* ordered Mg1.5Zn0.5SiO4 (space group P-3m1, trigonal), gallium replacing silicon, 1 out of 6: DFT-PBEsol computed widest gap near the Fermi level 3.804 eV, computed gap between filled and empty levels 0.000 eV
* CrCoLi2O4 (space group P2/m, monoclinic), nickel replacing cobalt, 1 out of 8: DFT-HSE06 (remark: doubtful: the result may owe much to the strain of another method's geometry) computed widest gap near the Fermi level 2.193 eV, computed gap between filled and empty levels 0.936 eV
* ε-Ag2V4O11 (space group C2/m), S substituting for O (site 2 of 6), 9.09% S: LAK computed widest gap near the Fermi level 1.193 eV, computed gap between filled and empty levels 1.193 eV [measured: Ag2V4O11 (C2/m): band gap 2.1 eV (nanostructure, UV-vis absorption)]
* wolframite-type ScNbO4 (space group P2/c): DD-r2SCANH+SOC computed widest gap near the Fermi level 5.876 eV, computed gap between filled and empty levels 5.876 eV [measured: band gap 4.8 eV (monoclinic wolframite-type, powder, UV-vis diffuse reflectance)]
* Sc4Y3N7 (space group R-3m, rhombohedral): DFT-HSE06 computed widest gap near the Fermi level 0.891 eV, computed gap between filled and empty levels 0.891 eV
* NiMg2O4 (space group Imma, orthorhombic): evGW0@r2SCAN computed widest gap near the Fermi level 2.761 eV, computed gap between filled and empty levels 2.761 eV
* Cd2Hg3Zn3S8 (space group P-4), Mg substituting for Zn (site 1 of 2), 1 in 6: RS-DDH computed widest gap near the Fermi level 1.818 eV, computed gap between filled and empty levels 1.818 eV
* Mo2WS3Se3 (space group P3m1, trigonal), bismuth replacing selenium (site 2 of 3), 1 out of 12: r2SCAN+D3(BJ) (remark: doubtful: the moment doesn't fit the electron count, so bands are partly filled on this k-mesh) computed widest gap near the Fermi level 0.548 eV, computed gap between filled and empty levels 0.000 eV
* HNiOCl (space group Cm, monoclinic), gold replacing nickel, 1 out of 9: HISS (remark: doubtful) computed widest gap near the Fermi level 2.893 eV
* ε-In2S3: WC computed widest gap near the Fermi level 0.387 eV, computed gap between filled and empty levels 0.387 eV [measured: In2S3 (β, I41/amd): band gap 2.0 eV]
* Cs2AgNbS4 (space group P-1), Cd substituting for Ag, 1 in 4: DFT-r2SCAN computed widest gap near the Fermi level 1.988 eV, computed gap between filled and empty levels 0.319 eV
* B2CS (space group I-42d, tetragonal): DFT-HSE06 computed widest gap near the Fermi level 2.232 eV, computed gap between filled and empty levels 2.232 eV